First-principles data

compound & symmetry & theory & result & experiment \\
\hline
MgZrO3 & R3c & HSE & calculated direct band gap 6.47 eV & - \\
Ca2In2S5 & P-3m1, no. 164 & HSE & calculated direct band gap 1.67 eV; calculated E_gap with SO coupling 1.64 eV & - \\
Ca5MnO6 & C2/m, no. 12 & HSE & calculated direct band gap 4.45 eV; ΔE vs. competing phases 22 meV/atom & - \\
AgAl2CuTe4 & I-4, no. 82 & HSE06+D3 & calculated direct band gap 2.33 eV; calculated E_gap with SO coupling 2.12 eV; ρ_calc 5.51 g/cc; ΔE vs. competing phases 6 meV/atom & - \\
ZnIn2GeN4 & Pmn21 & HSE & calculated direct band gap 1.74 eV & - \\
Lu3O7Sb & Cmcm, no. 63 & HSEsol & calculated direct band gap 5.06 eV; calculated E_gap with SO coupling 4.74 eV; ρ_calc 9.27 g/cc; ΔE vs. competing phases -31 meV/atom & - \\
SnGe3O8 & Immm & HSE & calculated direct band gap 3.28 eV & - \\
Au6Se5Tl4 & P-62c, no. 190 & HSE & calculated direct band gap 1.65 eV; calculated E_gap with SO coupling 1.52 eV & - \\
orthorhombic perovskite calcium zirconium sulfide & - & HSE & calculated direct band gap 2.03 eV & - \\
zinc-blende GeSi & F-43m & HSE & calculated direct band gap 2.55 eV; calculated E_gap with SO coupling 1.03 eV & Si0.5Ge0.5 (alloy, amorphous): optical gap 1.45 eV (film, hydrogenated a-Si,Ge:H, about 50 at.% Ge, glow discharge, Tauc plot) \\
scheelite-type rubidium pertechnetate & I41/a, no. 88 & HSE & calculated direct band gap 5.16 eV; calculated E_gap with SO coupling 5.15 eV; ρ_calc 3.50 g/cc; ΔE vs. competing phases -163 meV/atom & - \\
BaBiLaO6Sr & P-1, no. 2 & HSE & calculated direct band gap 3.97 eV; calculated E_gap with SO coupling 3.65 eV; ρ_calc 6.79 g/cc; ΔE vs. competing phases 10 meV/atom & - \\
AgAlMg2Se4 & Pmn21, no. 31 & HSE & calculated direct band gap 3.00 eV; ρ_calc 4.04 g/cc; ΔE vs. competing phases -3 meV/atom & - \\
Ca3Ga4O9 & P-1, no. 2 & HSE & calculated direct band gap 4.72 eV; ρ_calc 4.06 g/cc; ΔE vs. competing phases 10 meV/atom & - \\
BF7Sn2 & Pnma, no. 62 & HSE & calculated direct band gap 5.41 eV & - \\
Ba4IrO6 & R-3c, no. 167 & HSE & calculated direct band gap 1.56 eV & - \\
CdMgO4Zn2 & Pmn21, no. 31 & HSE & calculated direct band gap 2.64 eV; calculated E_gap with SO coupling 2.64 eV; ρ_calc 5.35 g/cc; ΔE vs. competing phases 31 meV/atom & - \\
BBa3O3Sb & P63/mmc, no. 194 & HSE & calculated direct band gap 2.44 eV; calculated E_gap with SO coupling 2.32 eV & - \\
Li2Se3Sn2 & C2/m, no. 12 & r²SCAN & calculated direct band gap 0.89 eV & - \\
Rb2Se2 & P-62m, no. 189 & HSE & calculated direct band gap 2.19 eV & - \\
Aurivillius-phase strontium bismuth tantalum oxide & Cmc21, no. 36 & HSE & calculated direct band gap 3.78 eV & band gap 3.94 eV (photoconductivity) \\
BeHgS2 & I-42d, no. 122 & r²SCAN & calculated direct band gap 1.89 eV & - \\
cubic perovskite KO3Pa & - & HSE & calculated direct band gap 5.36 eV & - \\
Zr3WN6 & Iba2 & HSE & calculated direct band gap 2.43 eV; calculated E_gap with SO coupling 2.39 eV & - \\
Lu2O5Zr & C2/c, no. 15 & HSE & calculated direct band gap 5.96 eV & - \\
BaCu2SnS4 & P3121 & HSE & calculated direct band gap 1.62 eV & band gap 1.88 eV (UV-vis diffuse reflectance) \\
manganese bismuth selenide & R-3m, no. 166 & HSE & calculated direct band gap 1.16 eV & - \\
Bi2Ca3Te6 & R-3m, no. 166 & HSE & calculated direct band gap 1.52 eV; calculated E_gap with SO coupling 0.48 eV & - \\
AlBCu2S4 & I-4, no. 82 & HSE & calculated direct band gap 2.98 eV & - \\
As3O8Tl & C2/c, no. 15 & HSE & calculated direct band gap 5.09 eV; ρ_calc 5.28 g/cc; ΔE vs. competing phases -17 meV/atom & - \\
B2CaHfO6 & R-3, no. 148 & HSE & calculated direct band gap 7.00 eV; calculated E_gap with SO coupling 6.99 eV & - \\
scandium orthoaluminate & Pm-3m, no. 221 & HSE & calculated direct band gap 3.83 eV & - \\